Simulation summary

DFT (PBEsol) run on CoTiNi2Ge4 (Pm) finished: mean atomic volume = 14.1 A^3/atom
PET-MAD-S 1.6 (machine-learned potential) run on ordered HfS1.75Se0.25 (R3m) finished: mean atomic volume = 23.5 A^3/atom
SevenNet-l3i5+D3(BJ) (machine-learned potential) run on ordered Sc0.5Al0.5N (P3m1) finished: mean atomic volume = 12.3 A^3/atom
r2SCAN meta-GGA run on ScTaPt2Ga2 intermetallic (Pmc21) finished: mean atomic volume = 16.4 A^3/atom
MACE-MPA-0 (machine-learned potential) run on Al2 As1 O8 P1 (I-4) finished: mean atomic volume = 16.9 A^3/atom
RPBE run on Li3Al2 intermetallic (R-3m), (0001) in-plane biaxial strain of +3% finished: mean atomic volume = 17.6 A^3/atom
DFT (PBEsol) run on Al1 As2 Ga3 N2 (Cm) finished: mean atomic volume = 16.6 A^3/atom
PET-OMat-S+D3(BJ) (machine-learned potential) run on indium sulfide In2S3 (R-3m), (0001) in-plane biaxial strain of -1.5% finished: mean atomic volume = 21.8 A^3/atom [experiment: unstrained In2S3 (R-3c): volume = 21.83 Å³/atom (diffraction)]
PET-OMat-S (machine-learned potential) run on In2AlGaSb4 (Pm) finished: mean atomic volume = 33.2 A^3/atom
MACE-MPA-0 (machine-learned potential) run on tetragonal scheelite NaO4I, at 12 GPa finished: mean atomic volume = 11.6 A^3/atom [experiment: NaO4I (I41/a) at ambient pressure: volume = 14.18 Å³/atom (diffraction)]
EAM (force field) run on NiCu2Al intermetallic (R-3m), [0001] axis strained uniaxially by +0.75% finished: mean atomic volume = 12.8 A^3/atom
PET-OMAD-S (machine-learned potential) run on vanadium tungsten silicide VW4Si10 (I4/mmm), (100) in-plane biaxial strain of +2% finished: mean atomic volume = 13.6 A^3/atom
DFT (PBEsol) run on gallium bromide Ga4Br7 (R-3m) finished: mean atomic volume = 30.4 A^3/atom
DFT (PBE) run on hcp Ru finished: mean atomic volume = 13.7 A^3/atom [experiment: volume = 13.57 Å³/atom (diffraction)]
DFT (PBE) run on zinc gallium oxide Zn3Ga2O6 (R3m), (0001) in-plane biaxial strain of -1% finished: mean atomic volume = 11.5 A^3/atom
PW91 run on wurtzite InAs finished: mean atomic volume = 29.6 A^3/atom [experiment: InAs (F-43m): volume = 27.79 Å³/atom (diffraction)]